Simulation summary

* Be3 O4 V1 (No. 221): DFT-HSE06 max. atomic spin moment ms 1.987 μB
* manganese metatitanate (No. 161), (0001)-plane biaxial strain: -2.25%: DFT-r2SCAN max. atomic spin moment ms 4.288 μB; vs experiment: unstrained MnTiO3 (R3c): ordered moment 3.9 μB (for Mn, at 2 K, by neutron diffraction)
* Co6 P4 Sc1 (No. 187): DFT-PBE max. atomic spin moment ms 0.000 μB
* Ca1 Cr2 O7 Sr2 (No. 63): PBE+U max. atomic spin moment ms 2.020 μB
* Li2 Mn1 Mo3 O8 (No. 186): AM05 max. atomic spin moment ms 3.917 μB
* iron dichloride (No. 12), (001)-plane biaxial strain: -3%: DFT-PBEsol (remark: not the ground state) max. atomic spin moment ms 3.331 μB; vs experiment: unstrained FeCl2 (R-3m): ordered moment 4.2 μB (for Fe, 4.2 K)
* Be2CoO3F (R-3c): PBE+U max. atomic spin moment ms 3.000 μB
* Cl1 Mn2 Sb1 (No. 187): PBE+rVV10L max. atomic spin moment ms 3.977 μB
* O4 Se1 V1 (No. 14), ferromagnetic order: DFT-r2SCAN max. atomic spin moment ms 0.701 μB
* h-LuFeO3 (No. 185), uniaxially strained by -1.6% along [0001]: DFT-PBE max. atomic spin moment ms 3.453 μB, strain energy Es 1.398 meV per atom, applied uniaxial stress (σ > 0 for tension) -2.632 GPa; vs experiment: unstrained LuFeO3 (P63cm): ordered moment 2.84 μB (for Fe, 6 K, neutron diffraction)
* Ca2 Cr2 O7 Si1 (No. 113): PBE+U max. atomic spin moment ms 2.830 μB
* nickelous oxide (No. 166), (0001)-plane biaxial strain: -1.5%: AM05 max. atomic spin moment ms 1.242 μB; vs experiment: unstrained NiO (rhombohedral, R-3m): ordered moment 2 μB (for Ni, neutron diffraction)